Computed values

InGaAl3P5 (space group No. 160) (+2.4% isotropic strain within the (0001) plane) was studied in GFN1-xTB (tight binding), where its energy relative to the unstrained cell equals 10.79 meV/atom and its mean in-plane stress, positive in tension equals 3.091 GPa. Within r2SCAN+rVV10, PtMoSe4 (space group No. 12) is found to have an energy of formation of -0.3 eV per atom. C6H6IP (space group No. 11) (-1.6% uniaxial strain parallel to [010]) was studied in r2SCAN+D3(BJ), where its calculated smallest direct gap equals 3.040 eV. Within DFT-PBEsol, Cd5CrNi2O8 (space group No. 123) (same cell size and shape as Mg5CrNi2O8) is found to have a density of states within about 0.4 eV of the Fermi level of 0.296 states/eV per atom, a spin polarisation near the Fermi level of -13.41 % and a largest spin moment on one atom of 2.649 μB. Bi6SeTe8 (space group No. 156) was studied in r2SCAN+rVV10, where its density equals 7.585 g/cm³, its mean distance to the nearest neighbour equals 3.077 Å, its lattice constant a equals 4.374 Å, its lattice constant c equals 31.09 Å and its mean distance from the Bi site to its 6 nearest neighbours equals 3.145 Å. Al was studied in MS2, where its volume equals 16 Å³ per atom. When it is measured, the volume is 16.41 Å³/atom (diffraction). Within WC, Ba2CaN2 (space group I4/mmm) is found to have a calculated band gap of 0.0 eV. Mg2MoO5 (space group No. 63) was studied in DD-r2SCANH, where its calculated smallest direct gap equals 4.104 eV.